Computed values

Compound	Space group	Functional	Remark	Result	lab value
W2IrNi	Pmm2, No. 25	GGA-PBEsol	-	lowest optical phonon frequency at Γ (imaginary shown as negative) 94.51 cm⁻¹; λep 0.354; electron mean free path at room temperature 6.582 nm	-
LuFClI	R3m	HISS	-	calculated smallest valence-to-conduction band gap at the same k-point 4.376 eV	-
Ga4Cd	C2/m, No. 12	r²SCAN	doubtful: it relaxed to a cell whose proportions differ from the given one's by over 8%; without LO-TO splitting	ω_max(Γ) 230 cm⁻¹	-
In3AlP4	R3m	HSE	-	calculated band-gap energy 1.85 eV	In3AlP4 (alloy, P63mc): band gap = 2.05 eV (nanostructure, 300 K, cathodoluminescence)
NaScTiPbO6	R3	GGA-PBEsol	-	one-third of the trace of the high-frequency dielectric tensor 5.813; mean long-wavelength refractive index 2.411; birefringence n∥ − n⊥ relative to the optic axis -0.010	-
MgYZn2Pb	I-4m2, No. 119	AM05	-	ΔEf -0.18 eV per atom	-
Ni2CuAl4	I4/mmm, No. 139	DFT-LDA	-	density of states N(E) averaged over approximately EF ± 0.2 eV 0.324 states/eV per atom	-
LiSrSb	P4/nmm, No. 129	r²SCAN	doubtful	CBM effective mass 0.54 mₑ	-